Computed values

Crystal; Symmetry; System; Functional; Remark; Result; observed
TiW2; I4/mmm; (001) surface, 14.2 Å film; r2SCAN; -; "average nearest-neighbour interatomic distance 2.659 angstrom; distance between the top and bottom atomic planes of the slab 12.20 angstrom; shortest interatomic distance d_min 2.614 angstrom"; -
Ba2GeP2; P2_1/c, #14; tin on the germanium site, sublattice concentration 1/8; HSE06; -; "calculated largest energy gap near the Fermi level 0.965 eV; calculated HOMO-LUMO energy gap ΔE_HL 0.965 eV"; -
AgAlSe2; P-4m2, #115; zinc on the silver site, sublattice concentration 1/8; r2SCAN; -; "calculated largest energy gap near the Fermi level 1.144 eV; calculated HOMO-LUMO energy gap ΔE_HL 0.000 eV"; undoped AgAlSe2 (chalcopyrite, I-42d): band gap = 2.55 eV
VW3Co4Ge4; Pm, #6; -; PBEsol; -; E_form -0.16 eV atom⁻¹; -
Sc3HfCu2; P4/mmm, #123; -; PBEsol; -; min. optical phonon freq. at Γ (imag. as negative) 80.78 cm⁻¹; -
Cs2Mg2Zn6As3P3; C2, #5; -; SevenNet-l3i5 (machine-learned potential); -; E_form -0.41 eV atom⁻¹; -
LaBiO2Te; I4mm, #107; lead on the bismuth site, sublattice concentration 1/5; PBEsol; doubtful: the moment doesn't fit the electron count, so bands are partly filled on this k-mesh; "total spin moment per cell 0.739 μ_B; largest single-site spin moment (m_max) 0.123 μ_B"; -
LaAlGe; -; (110)-oriented film, thickness ≈ 8 Å, Zn substituted for the outermost Al; vdW-DF-cx; -; DOS within ~0.2 eV of E_F 0.565 states/eV per atom; -
Sc2IrO6(001) surface; P4_2/mnm, #136; t_film = 9.3 Å; HSEsol+SOC; doubtful: it includes the strain energy of another functional's geometry; specific surface energy 1.55 J m-2; -
H8N2ClF; F-43m, #216; -; rVV10; -; volume 7.8 Å³ per atom; -
La2NiPtO6; C2/m, #12; chromium on the nickel site, sublattice concentration 1/4; SOGGA; "not the ground state; doubtful: differences from other cells or methods may come from unequal k-meshes, smearings or other settings"; largest single-site spin moment (m_max) 2.593 μ_B; -
1T-PtS2; P-3m1, #164; iridium on the platinum site, sublattice concentration 1/9; r²SCAN+D3(BJ); -; "lattice parameter along the a axis 3.563 angstrom; c lattice constant 4.896 angstrom; doped-site bond distance d_avg, averaged over the 6 nearest neighbours 2.365 angstrom; ΔV/V (per-atom volumes) -4.415 %"; -
beta-BaZrF6; -; -; vdW-DF3-opt2; -; "calculated largest energy gap near the Fermi level 6.630 eV; calculated HOMO-LUMO energy gap ΔE_HL 6.630 eV"; -
ordered Sc2Te1.75Se1.25; P1, #1; -; HSE06; -; volume 27.7 Å³ per atom; -
FeNi5(101) surface; P4/mmm, #123; t_film = 11.9 Å; HSEsol; doubtful: the cells may be in different spin or electronic states, so their differences needn't come from the stated change; "DOS within ~0.2 eV of E_F 0.331 states/eV per atom; DOS spin polarization near E_F -32.21 %"; -
TiPdCuIn; F-43m; neutral Ti-on-Pd antisite, 32-atom cell, from the pure elements; PET-OMAD-S (machine-learned potential); -; E_f 1.83 eV; -
delafossite AgAlO2; R-3m, #166; cobalt on the aluminum site, sublattice concentration 1/16; HISS; -; "calculated largest energy gap near the Fermi level 3.634 eV; calculated HOMO-LUMO energy gap ΔE_HL 3.634 eV"; undoped AgAlO2 (R-3m): optical gap = 3.6 eV (powder, diffuse reflectance)
scheelite-type CaMoO4; I41/a; Ti substituting for Mo, 1 in 8; HSE06; -; total spin moment per cell 2 μ_B; -
Mg3Y3RhPd2; P31m, #157; neutral vacant palladium site, 27-atom supercell; r²SCAN+rVV10; -; DOS within ~0.4 eV of E_F 0.699 states/eV per atom; -
GeSe; -; aluminum on the germanium site in a sheet, 11.1% Al doping; TASK; doubtful; work function φ 3.01 eV; -
Fe2Pt2Ni3; I4/mmm, #139; iridium on the platinum site, sublattice concentration 1/10; r2SCAN; -; "lattice parameter along the a axis 2.686 angstrom; c lattice constant 24.25 angstrom; doped-site bond distance d_avg, averaged over the 12 nearest neighbours 2.650 angstrom; ΔV/V (per-atom volumes) -0.157 %"; -
BaSi2; P4332; Zr substituting for Ba, 1 in 8; SOGGA; doubtful; energy of substitution 1.72 eV; -
Cu2ZnGeTe4; I-4; -; r2SCAN; -; "onset of the high-absorption region (α ≥ 10/μm) 0.904 eV; R(589 nm) 29.12 %; index of refraction n for 589 nm light 3.115; optical constant k at λ = 589 nm 0.804; index of refraction n for 193 nm light 1.670; optical constant k at λ = 193 nm 2.239"; -
LiYCu2P2(10-10) surface; P-3m1, #164; t_film = 3.4 Å; optB88-vdW; -; DOS within ~0.2 eV of E_F 0.285 states/eV per atom; -